Calculations on W₃MoSe₈ in P6̄m2, no. 187 with rev-vdW-DF2 yield a volume of 21 Å3/atom. With MACE-MPA-0+D3(BJ) (machine-learned potential), we obtain for RbLaS₂ in R3̄m, no. 166 (+1.6% uniaxial strain parallel to [0001]) a volume of 30 Å3/atom. As measured, unstrained RbLaS2 (R-3m) has a volume of 30.54 Å³/atom (293 K, diffraction). With r2SCAN+D3(BJ), we obtain for InGaPSb in P3m1 (+1% biaxial strain in the (0001) plane) a volume of 27 Å3/atom. With DFT (PBEsol), we obtain for InGaAl₃P₅ in Imm2, no. 44 a volume of 21 Å3/atom. Calculations on Mn₂RhCo in Fm3̄m, no. 225 with DFT (PBEsol) yield a volume of 12 Å3/atom. Calculations on Ag₃In in P6̄m2, no. 187 with DFT (PBEsol) yield a volume of 18 Å3/atom. In experiments on Ag3In (Pm-3m), the volume is 17.79 Å³/atom (diffraction). With GFN1-xTB (tight binding), we obtain for CuPt-ordered InGaP₂ in R3m, no. 160 ((0001) plane strained biaxially by +2%) a volume of 25 Å3/atom. With r2SCAN meta-GGA, we obtain for B2 RuAl in Pm3̄m, no. 221 a volume of 13 Å3/atom. Experimentally, it has a volume of 13.39 Å³/atom (diffraction). Calculations on ScTaMo₂ in P2/m, no. 10 ((001) plane strained biaxially by +2%) with DFT (PBE) yield a volume of 18 Å3/atom. With PET-OMat-S (machine-learned potential), we obtain for CoCu₃ in Fm3̄m, no. 225 a volume of 12 Å3/atom. With PET-MAD-S 1.6 (machine-learned potential), we obtain for HfTaAl2 in P3m1 a volume of 18 Å3/atom. With DFT (PBE), we obtain for Lu₂Ni₃Si₅ in Ibam, no. 72 (-1% uniaxial strain parallel to [010]) a volume of 15 Å3/atom. Calculations on LuSi₂NbO₈ in I4̄m2, no. 119 ((001) plane strained biaxially by -1.5%) with SevenNet-l3i5+D3(BJ) (machine-learned potential) yield a volume of 11 Å3/atom. Calculations on ScInGa₂O₆ in R3, no. 146 ((0001) plane strained biaxially by -0.75%) with PET-MAD-S 1.6 (machine-learned potential) yield a volume of 11 Å3/atom. With DFT (PBEsol), we obtain for YInAlN3 in Imm2 a volume of 12 Å3/atom. With rev-vdW-DF2, we obtain for Pb₂O₃ in Cmcm, no. 63 a volume of 15 Å3/atom. As measured, Pb2O3 (P21/c) has a volume of 15.28 Å³/atom (diffraction). Calculations on Sr2HfZrO6 in C2/m with optB88-vdW yield a volume of 14 Å3/atom. With PET-OMAD-S (machine-learned potential), we obtain for Ga₃PAs₂ in Pmn2₁, no. 31 a volume of 22 Å3/atom. Calculations on CdZn₄Se₅ in I4̄m2, no. 119 with DFT (PBEsol) yield a volume of 23 Å3/atom. With r2SCAN meta-GGA, we obtain for MgCdZn₂S₄ in P3m1, no. 156 (P3m1-ordered, unlike-pair fraction 30%) a volume of 22 Å3/atom. Calculations on SrGeTeS6 in P312 with r2SCAN meta-GGA yield a volume of 25 Å3/atom. Calculations on PdNiGe₂ in Pmc2₁, no. 26 with DFT-LDA yield a volume of 14 Å3/atom. With r2SCAN meta-GGA, we obtain for HfZrO₄ in P4̄m2, no. 115 a volume of 11 Å3/atom. Calculations on B11 TiAg in P4/nmm (-1.5% uniaxial strain along [100]) with TPSS yield a volume of 17 Å3/atom. Experiment gives unstrained TiAg (P4/mmm) a volume of 17.17 Å³/atom (diffraction).